According to r2SCAN, orthorhombic LuOsB4 (lutetium osmium boride) (Cmmm, no. 65) (nonmagnetic calculation) has a V/N of 10 Å^3/atom.
According to r2SCAN, tetragonal NiTaReO6 (nickel tantalum rhenium oxide) (P42nm, no. 102) has a V/N of 11 Å^3/atom.
According to r2SCAN+rVV10, AgAuIn2Se4 (Pc) has a V/N of 27 Å^3/atom.
Measurements on CaBr2 (Pnnm) find a volume of 32.74 Å³/atom (diffraction). At the PBE level, trigonal CaBr2 (calcium bromide) (P-3m1, no. 164) shows a V/N of 38 Å^3/atom.
According to r2SCAN, tetragonal Ti2NbFe3C (titanium niobium iron carbide) (I41/amd, no. 141) has a V/N of 13 Å^3/atom.
According to r2SCAN, tetragonal KNi5BeAs2 (potassium nickel beryllium arsenide) (P4/mmm, no. 123) has a V/N of 15 Å^3/atom.
According to PBE, cubic Ti2Si (titanium silicide) (Fm-3m, no. 225) has a V/N of 18 Å^3/atom.
According to PBE, tetragonal Cs-Au-Sn compound Cs3Au2Sn2 (P-42m, no. 111) has a V/N of 52 Å^3/atom.
According to r2SCAN+D4, rhombohedral PSF3 (R3m, no. 160) has a V/N of 22 Å^3/atom.
Experimentally, ThGeO4 (I41/amd) has a volume of 14.24 Å³/atom (diffraction). At the PBE level, ThGeO4 (I41/amd) shows a V/N of 15 Å^3/atom.
At the r2SCAN+U+rVV10 level, monoclinic Co2CrBr6 (cobalt chromium bromide) (Pc, no. 7) shows a V/N of 24 Å^3/atom.
At the r2SCAN level, CrVO3(AsO4) (P1) shows a V/N of 12 Å^3/atom.
When Tl3TaS4 (I-43m) is measured, the volume is 28.20 Å³/atom (diffraction). At the PBE level, rhombohedral Tl3TaS4 (thallium tantalum sulfide) (R3c, no. 161) shows a V/N of 36 Å^3/atom.
Experiment gives ZrSiS (P4/nmm) a volume of 16.95 Å³/atom (diffraction). At the PBE level, ZrSiS (P4/nmm) shows a V/N of 17 Å^3/atom.
According to r2SCAN, tetragonal TiF4 (titanium fluoride) (I4/mmm, no. 139) has a V/N of 12 Å^3/atom.
At the r2SCAN level, orthorhombic Ru2MnGe (ruthenium manganese germanide) (Cmcm, no. 63) shows a V/N of 13 Å^3/atom.
At the r2SCAN level, monoclinic Rb2Mn3Se4 (rubidium manganese selenide) (Cm, no. 8) shows a V/N of 27 Å^3/atom.
At the r2SCAN+rVV10 level, KYCd2Te4 (P-3m1) shows a V/N of 35 Å^3/atom.
At the r2SCAN level, rhombohedral U8P3S4 (R-3m, no. 166) shows a V/N of 24 Å^3/atom.
At the r2SCAN level, orthorhombic Cr2Se2Br (Pnma, no. 62) shows a V/N of 22 Å^3/atom.
At the r2SCAN level, triclinic CaMo2O7 (calcium molybdenum oxide) (P-1, no. 2) shows a V/N of 13 Å^3/atom.
According to r2SCAN, hexagonal La-Mn-Ni compound LaMnNi4 (P6222, no. 180) has a V/N of 15 Å^3/atom.
According to PBE, orthorhombic KBa2O (potassium barium oxide) (Cmme, no. 67) has a V/N of 55 Å^3/atom.
At the r2SCAN+rVV10 level, NaTlPo (Pnma) shows a V/N of 33 Å^3/atom.
According to r2SCAN, cubic Zr-Mn compound ZrMn2 (Fd-3m, no. 227) has a V/N of 16 Å^3/atom.
According to r2SCAN, Mn4Ir7Ge6 (Im-3m) has a V/N of 15 Å^3/atom.
According to r2SCAN+rVV10, Cs3AuPb2Ge2 (Pmmn) has a V/N of 40 Å^3/atom.
At the r2SCAN level, cubic Hf-Mn-Ir compound HfMnIr2 (Fm-3m, no. 225) shows a V/N of 16 Å^3/atom.
According to r2SCAN, orthorhombic Np-In-Bi compound Np2In5Bi (Pbam, no. 55) has a V/N of 26 Å^3/atom.
At the r2SCAN+rVV10 level, orthorhombic Zr2ZnN (zirconium zinc nitride) (Cmcm, no. 63) shows a V/N of 15 Å^3/atom.
According to PBE, tetragonal Sm2CdGe2 (samarium cadmium germanide) (P4/mbm, no. 127) has a V/N of 24 Å^3/atom.
At the r2SCAN level, tetragonal ScNbO4 (scandium niobium oxide) (I41/a, no. 88) shows a V/N of 11 Å^3/atom.